{"formula": "half-Heusler MgPtSb", "xc": "DFT-LDA", "average DOS within approximately ±0.2 eV of the Fermi level [states/eV per atom]": 0.407, "mean magnitude of the group velocity on the Fermi surface [10⁵ m/s]": 8.119}
{"formula": "CuRu3", "sg": "P-6m2", "xc": "GGA-PBEsol", "average DOS within approximately ±0.2 eV of the Fermi level [states/eV per atom]": 0.712, "mean magnitude of the group velocity on the Fermi surface [10⁵ m/s]": 5.192, "Hill-averaged shear modulus G_H [GPa]": 134.7, "E_VRH [GPa]": 347.9, "elastic constant C11 [GPa]": 518.0, "elastic constant C12 [GPa]": 183.8}
{"formula": "NiBi", "sg": "P63/mmc, No. 194", "case": "in the NiSb lattice", "xc": "SCAN", "average DOS within approximately ±0.2 eV of the Fermi level [states/eV per atom]": 0.472, "mean magnitude of the group velocity on the Fermi surface [10⁵ m/s]": 7.362, "largest atomic spin magnetic moment [Bohr magnetons]": 0.000}
{"formula": "α-Sn", "sg": "Fd-3m, No. 227", "case": "(001)-plane biaxial strain: +4.5%, cell clamped out of plane", "xc": "r2SCAN meta-GGA", "average DOS within approximately ±0.2 eV of the Fermi level [states/eV per atom]": 0.072, "energy relative to the unstrained structure [meV atom⁻¹]": 38.70, "average in-plane stress (tensile positive) [GPa]": 3.475}
{"formula": "LiMg", "sg": "P-6m2, No. 187", "xc": "GGA-PBE", "average DOS within approximately ±0.2 eV of the Fermi level [states/eV per atom]": 0.489}
{"formula": "HfTiWC2", "sg": "R3m", "case": "on the lattice of HfVWC2", "xc": "r2SCAN meta-GGA", "average DOS within approximately ±0.2 eV of the Fermi level [states/eV per atom]": 0.245}
{"formula": "PdTe2", "sg": "P-3m1, No. 164", "xc": "RPBE", "average DOS within approximately ±0.2 eV of the Fermi level [states/eV per atom]": 0.492, "mean magnitude of the group velocity on the Fermi surface [10⁵ m/s]": 6.126}
{"formula": "VSc", "sg": "Pm-3m", "xc": "GGA-PBEsol", "remark": "not the ground state", "average DOS within approximately ±0.2 eV of the Fermi level [states/eV per atom]": 1.197, "mean magnitude of the group velocity on the Fermi surface [10⁵ m/s]": 2.789, "spin polarization around the Fermi energy [%]": 12.58, "largest atomic spin magnetic moment [Bohr magnetons]": 2.179}
{"formula": "GaAlSb2", "sg": "C222, No. 21", "xc": "r2SCAN meta-GGA", "average DOS within approximately ±0.2 eV of the Fermi level [states/eV per atom]": 0.339, "mean magnitude of the group velocity on the Fermi surface [10⁵ m/s]": 10.85, "orientationally averaged unscreened plasma frequency [eV]": 7.393, "direction-averaged ρλ [10⁻¹⁶ Ω m²]": 11.60}
{"formula": "HfMoCN", "sg": "P3m1, No. 156", "xc": "GGA-PBEsol", "average DOS within approximately ±0.2 eV of the Fermi level [states/eV per atom]": 0.357, "mean magnitude of the group velocity on the Fermi surface [10⁵ m/s]": 3.590, "Hill-averaged shear modulus G_H [GPa]": 178.1, "E_VRH [GPa]": 445.4, "elastic constant C11 [GPa]": 523.2, "elastic constant C12 [GPa]": 198.7}
{"formula": "LuIn3", "sg": "Pm-3m, No. 221", "xc": "r²SCAN+rVV10", "average DOS within approximately ±0.2 eV of the Fermi level [states/eV per atom]": 0.418}
{"formula": "NaCl-type CdTe", "xc": "WC", "average DOS within approximately ±0.2 eV of the Fermi level [states/eV per atom]": 0.439, "mean magnitude of the group velocity on the Fermi surface [10⁵ m/s]": 5.797}
{"formula": "Pd", "xc": "GGA-PBE", "average DOS within approximately ±0.2 eV of the Fermi level [states/eV per atom]": 2.262, "mean magnitude of the group velocity on the Fermi surface [10⁵ m/s]": 2.728, "orientationally averaged unscreened plasma frequency [eV]": 6.995, "direction-averaged ρλ [10⁻¹⁶ Ω m²]": 4.351, "lab value": "plasma energy = 5.46 eV (Drude fit by eye to infrared optical constants)"}
{"formula": "fluorite-type PtAl2", "case": "at 3 GPa", "xc": "PBEsol+SOC", "average DOS within approximately ±0.2 eV of the Fermi level [states/eV per atom]": 0.385, "mean magnitude of the group velocity on the Fermi surface [10⁵ m/s]": 9.593}
{"formula": "NiSi2", "sg": "Fm-3m, No. 225", "case": "uniaxial [001] strain of -2.25%, laterally clamped", "xc": "GGA-PBE", "average DOS within approximately ±0.2 eV of the Fermi level [states/eV per atom]": 0.294, "mean magnitude of the group velocity on the Fermi surface [10⁵ m/s]": 6.720, "orientationally averaged unscreened plasma frequency [eV]": 5.562, "basal-plane Drude plasma energy ħω_p [eV]": 5.614, "intraband plasma energy for polarisation parallel to the c axis [eV]": 5.457, "direction-averaged ρλ [10⁻¹⁶ Ω m²]": 12.86, "lab value": "unstrained NiSi2 (Fm-3m): plasma energy = 4.6 eV (Drude fit to optical constants); unstrained NiSi2 (Fm-3m): plasma energy = 4.6 eV"}
{"formula": "V2C", "sg": "P-3m1, No. 164", "xc": "GGA-PBEsol", "average DOS within approximately ±0.2 eV of the Fermi level [states/eV per atom]": 0.526, "mean magnitude of the group velocity on the Fermi surface [10⁵ m/s]": 2.115, "resistivity–mean free path product in the basal plane [10⁻¹⁶ Ω m²]": 25.51}
{"formula": "InAuPdAg", "sg": "P3m1, No. 156", "xc": "GGA-PBEsol", "average DOS within approximately ±0.2 eV of the Fermi level [states/eV per atom]": 0.302, "mean magnitude of the group velocity on the Fermi surface [10⁵ m/s]": 8.672, "elastic constant C11 [GPa]": 97.44, "elastic constant C12 [GPa]": 108.2, "elastic constant C13 [GPa]": 82.34, "elastic constant C33 [GPa]": 194.6}
{"formula": "Nb2AlC MAX phase", "sg": "P63/mmc", "xc": "rev-vdW-DF2", "average DOS within approximately ±0.2 eV of the Fermi level [states/eV per atom]": 0.396}
{"formula": "LaAg", "sg": "Pm-3m, No. 221", "xc": "WC", "average DOS within approximately ±0.2 eV of the Fermi level [states/eV per atom]": 1.078, "mean magnitude of the group velocity on the Fermi surface [10⁵ m/s]": 4.654}
{"formula": "hcp Os", "case": "at 1.5 GPa", "xc": "GGA-PBE", "average DOS within approximately ±0.2 eV of the Fermi level [states/eV per atom]": 0.585, "mean magnitude of the group velocity on the Fermi surface [10⁵ m/s]": 8.050}
{"formula": "Hf2InC", "sg": "P63/mmc", "case": "on the lattice of Ti2InC", "xc": "GGA-PBEsol", "average DOS within approximately ±0.2 eV of the Fermi level [states/eV per atom]": 0.257}
{"formula": "Hf2ZrC2N", "sg": "P-3m1, No. 164", "case": "in the Hf2TaC2N lattice", "xc": "WC", "average DOS within approximately ±0.2 eV of the Fermi level [states/eV per atom]": 0.163}
{"formula": "TaVN2", "sg": "Pmm2, No. 25", "xc": "DFT-LDA", "average DOS within approximately ±0.2 eV of the Fermi level [states/eV per atom]": 0.104}
{"formula": "LiNi2Si", "sg": "Fm-3m, No. 225", "xc": "r2SCAN meta-GGA", "average DOS within approximately ±0.2 eV of the Fermi level [states/eV per atom]": 0.565, "mean magnitude of the group velocity on the Fermi surface [10⁵ m/s]": 5.210}